Computed values

formula  symmetry  system  measured  functional  remark  result
cubic ScAgCu4  #216  -  -  PET-OMat-S (machine-learned potential)  -  G_VRH 41.17 GPa; VRH Young's modulus 109.6 GPa; second-order elastic constant C11 158.8 GPa; second-order elastic constant C12 83.27 GPa; second-order elastic constant C44 43.61 GPa; polycrystalline Poisson's ratio ν (Hill average) 0.332
orthorhombic TiWMo2Si2Ge6  #44  -  -  LDA  -  mean density of states in a window of roughly ±0.4 eV centred on EF 0.337 states/eV per atom
orthorhombic BaAu4Se3  #63  -  -  HSE06  -  calculated VBM–CBM gap 0.00 eV
Pb2HgS2Te  Cm  -  -  PET-MAD-S 1.6 (machine-learned potential)  without LO-TO splitting  maximum zone-center phonon frequency (no LO-TO splitting) 268 1/cm
monoclinic ordered Zn0.5Cd0.5Se2  #14  strained +6.75% in shear between [001] and [010]  -  HSE06  -  calculated minimum vertical band gap 1.776 eV; strain energy per atom 10.08 meV atom⁻¹; shear stress τ 2.097 GPa
Zr2Pt2Te3Se5  Pm  -0.8% uniaxial strain along [010]  -  LDA  -  mean density of states in a window of roughly ±0.4 eV centred on EF 0.226 states/eV per atom
tetragonal TiPt8  #139  -  volume 14.96 Å³/atom (diffraction)  EAM (force field)  -  V/N 15.2 Å3/atom
tetragonal Sc4FeCo  #123  -  -  PBEsol  -  formation enthalpy -0.20 eV/atom
triclinic C10H10Cl2CdN6O2  #2  -  -  rVV10  -  lowest optical-branch frequency at the BZ center (negative for an imaginary mode) 25.37 1/cm
trigonal Cd6S2SeTe3  #156  -  -  SOGGA11-X  -  calculated VBM–CBM gap 2.51 eV
orthorhombic MgAg2SnS4  #23  -  -  PET-OMAD-S (machine-learned potential)  -  formation enthalpy -0.50 eV/atom
monoclinic CaAu2GeS2Se2  #5  -2.4% (100) biaxial strain  -  HSE06+D3  -  me* 0.29 m₀
rhombohedral HgInAsSe  #160  -  -  LDA  -  589 nm reflectivity 39.23 %; 589 nm refractive index 3.308; extinction coefficient κ (λ = 589 nm) 1.793; 193 nm refractive index 1.483; extinction coefficient κ (λ = 193 nm) 2.061
Zr2Pd2InAs  I-42d  -  -  PET-OMAD-S (machine-learned potential)  -  second-order elastic constant C44 56.36 GPa; polycrystalline Poisson's ratio ν (Hill average) 0.330; longitudinal sound velocity vl (polycrystalline) 4.859 km s⁻¹; speed of sound (shear waves, polycrystal) 2.448 km s⁻¹; Debye characteristic temperature from elastic data 301.7 K
rhombohedral InB4N3P2  #160  -  -  PET-MAD-S 1.6 (machine-learned potential)  -  G_VRH 50.73 GPa; VRH Young's modulus 140.2 GPa; second-order elastic constant C11 233.0 GPa; second-order elastic constant C12 209.7 GPa; second-order elastic constant C13 96.38 GPa; second-order elastic constant C33 549.1 GPa
hexagonal Ta6FeBi2  #189  -  -  WC  -  mean density of states in a window of roughly ±0.2 eV centred on EF 0.689 states/eV per atom
Pt2Ni2Ru3Rh  I4mm  -  -  r²SCAN  -  formation enthalpy 0.02 eV/atom
C9H7As3  P-1  at 2 GPa  -  r²SCAN+D3(BJ)  -  V/N 11.7 Å3/atom
tetragonal CoPd3Ni4  #123  -  -  PBEsol  -  calculated VBM–CBM gap 0.00 eV
tetragonal ZrNi2Si5  #139  -  -  r²SCAN  -  mean density of states in a window of roughly ±0.2 eV centred on EF 0.561 states/eV per atom
tetragonal Na2GaH5  #123  -  -  PBEsol  doubtful: the cell is unstable against strain in DFT  second-order elastic constant C11 48.34 GPa; second-order elastic constant C12 1.16 GPa; second-order elastic constant C13 11.85 GPa; second-order elastic constant C33 85.79 GPa; second-order elastic constant C44 1.08 GPa
TiMo2Se6  P3m1  +3.6% shear strain between [1-100] and [11-20]  -  GFN1-xTB (tight binding)  -  calculated VBM–CBM gap 0.00 eV
trigonal TlAgPtF6  #149  -  -  r²SCAN  doubtful: two programs disagree under PBEsol  c lattice constant 5.227 Å
monoclinic ordered AlP0.4As0.2Sb0.4  #9  -  -  r²SCAN  -  formation enthalpy -0.48 eV/atom